DFT-r2SCAN predicts that ordered Zr0.5Hf0.5SiBi [P4mm] has a computed bandgap energy of 0.00 eV.
r2SCAN+D3(BJ)+SOC predicts that an Al1 Pt2 Y1(11-20) slab [R-3m] (film thickness 8.7 Å) has a computed bandgap energy of 0.00 eV.
DFT-HSE06 predicts that an In1 N1 O1 Zn1(100) slab [Pca2_1] (film thickness 11.7 Å) has a computed bandgap energy of 1.42 eV.
DFT-PBEsol predicts that an Ag1 Al1 Ga2 La1(100) slab [I-4m2] (film thickness 4.3 Å) has a computed bandgap energy of 0.00 eV.
HISS predicts that an As1 Ba2 Sb1 Zn1(010) slab [P2_1/m] (film thickness 11.5 Å) has a computed bandgap energy of 1.35 eV.
HISS+SOC predicts that a Ge1 La1 Rh1(110) slab [I4_1md] (film thickness 7.6 Å) has a computed bandgap energy of 0.00 eV.
DFT (LDA) gives a Co1 P2 U1(100) slab [P4/nmm] (film thickness 7.3 Å) a computed bandgap energy of 0.00 eV.
DFT-HSE06 predicts that a slab cut parallel to the (110) plane of ordered Sr0.5Ca0.5Ag (t ≈ 11 Å, outermost Ca atoms replaced with Ba) has a computed bandgap energy of 0.00 eV.
r2SCAN+SOC gives Y2Pd5Si2 [P4/mmm] a computed bandgap energy of 0.00 eV.
r2SCAN+D3(BJ)-ATM+SOC gives an Ag2 Au1 Pt1(110) slab [Pmm2] (film thickness 9.2 Å) a computed bandgap energy of 0.00 eV.
DFT-HSE06 predicts that Ca3 Rh1 Sr1 [P-1] has a computed bandgap energy of 0.00 eV.
HSE12 predicts that a two-dimensional (2D) nanosheet of Hf3 Pt1 S8 [P2/m] (layer count 2) has a computed bandgap energy of 2.22 eV.
HISS gives the (110) surface of ZrTi2C3 [I4/mmm] (8.9 Å film) a computed bandgap energy of 0.00 eV.
DFT-HSE06 gives In1 Sn1 [Pmmn] a computed bandgap energy of 0.00 eV. Measurements on In1 Sn1 (phase not stated) find a band gap of 0 eV (a metal, no gap).
DFT-r2SCAN predicts that a Cu8 Se1(100) slab [I4/mmm] (film thickness 3.9 Å) has a computed bandgap energy of 0.00 eV.
DFT-HSE06 predicts that an Al4 Ni3 Ti1(100) slab [I4/mmm] (film thickness 5.8 Å) has a computed bandgap energy of 0.00 eV.
DFT-PBEsol gives the (311) surface of diamond cubic Si [Fd-3m] (16.4 Å film, hydrogen-capped) a computed bandgap energy of 0.79 eV. Measurements on bulk Si (cubic, Fd-3m) find a band gap of 1.11 eV.
DFT-r2SCAN predicts that the (11-20) surface of In2Al3P5 [R3m] (4.0 Å film) has a computed bandgap energy of 2.35 eV.
DFT-r2SCAN gives the (101) surface of Ti4Ru5Ge [P4/mmm] (9.0 Å film) a computed bandgap energy of 0.00 eV.
mBEEF gives a Mg2 Si1(100) slab [P4/nmm] (film thickness 10.3 Å) a computed bandgap energy of 0.00 eV. When bulk Mg2 Si1 (Fm-3m) is measured, the band gap is 0.77 eV (extrapolated to 0 K).
DFT-HSE06 gives an Al1 Pd2 Sr1(11-20) slab [R-3m] (film thickness 8.7 Å) a computed bandgap energy of 0.00 eV.
DFT (LDA) predicts that a Co1 Si1 Y1(100) slab [P4/nmm] (film thickness 3.9 Å) has a computed bandgap energy of 0.00 eV.
PBEsol+DMFT predicts that a Cl1 Mn1 O3 Sr2(100) slab [P4/nmm] (film thickness 9.6 Å) has a computed bandgap energy of 1.05 eV.
HSE06+D3(BJ) gives F7 In3 Se1 [P3m1] a computed bandgap energy of 3.74 eV.